PW91 gives a two-dimensional (2D) nanosheet of 3R-molybdenum(IV) selenide (2L) (remark: doubtful) an electron affinity of 3.95 eV.
HSE06@PBE predicts that a two-dimensional (2D) nanosheet of MgSn3O4 (magnesium tin oxide) [Cm] (1 layer thick) (remark: doubtful) has an electron affinity of 2.88 eV.
DFT (r2SCAN) predicts that a two-dimensional (2D) nanosheet of ordered Hf0.5Ti0.5S3 (remark: doubtful) has an electron affinity of 4.90 eV.
revPBE+D3(BJ) gives the (010) ordered CdS0.25Se0.75 surface [Cm] (4.3 Å thick) an electron affinity of 3.30 eV.
DFT (r2SCAN) predicts that a two-dimensional (2D) nanosheet of alpha-germanium(II) selenide (1 layer thick) has an electron affinity of 3.31 eV. When GeSe (Pnma) is measured, the electron affinity is 4.27 eV (ionisation energy less the band gap).
DFT (PBE) gives the (100) ordered Sn0.25Ge0.75 surface [Pmn21] (6.3 Å thick hydrogen-passivated film) an electron affinity of 3.28 eV.
DFT (PBE) gives the (100) surface plane of Cd2ZnSe3 (cadmium zinc selenide) [I-4m2] (6.4 Å thick) an electron affinity of 4.12 eV.
hybrid DFT (HSE06) gives a two-dimensional (2D) nanosheet of H4MgMnO4 (remark: not the ground state) an electron affinity of 1.28 eV.
DFT (PBE) gives the (11-20) HgZnSSe surface [P3m1] (6.0 Å thick) an electron affinity of 4.07 eV.
LAK gives the (010) surface of K2AgTaS4 [Fddd] (10.1 Å film) an electron affinity of 3.24 eV.
hybrid DFT (HSE06) gives a two-dimensional (2D) nanosheet of ordered Sb2Se1.5S1.5 (remark: doubtful) an electron affinity of 4.20 eV.
DFT-LDA predicts that the (110) surface of BN [F-43m] (7.7 Å film) has an electron affinity of 4.57 eV. When BN (cubic, F-43m) is measured, the electron affinity is -0.3 eV.
hybrid DFT (HSE06) gives the (11-20) ordered GaAs0.5Sb0.5 surface [P3m1] (4.2 Å thick) an electron affinity of 3.50 eV.
DFT-LDA gives a sheet of Ga6TeSe5 (remark: doubtful) an electron affinity of 4.08 eV.
HSEsol predicts that the (110) chalcopyrite magnesium silicon arsenide surface [I-42d] (4.2 Å thick) has an electron affinity of 4.07 eV.
TPSS gives the (11-20) anti-CdCl2-type dicesium oxide surface (14.4 Å thick) an electron affinity of 1.07 eV. When Cs2O (R-3m) is measured, the electron affinity is 0.6 eV.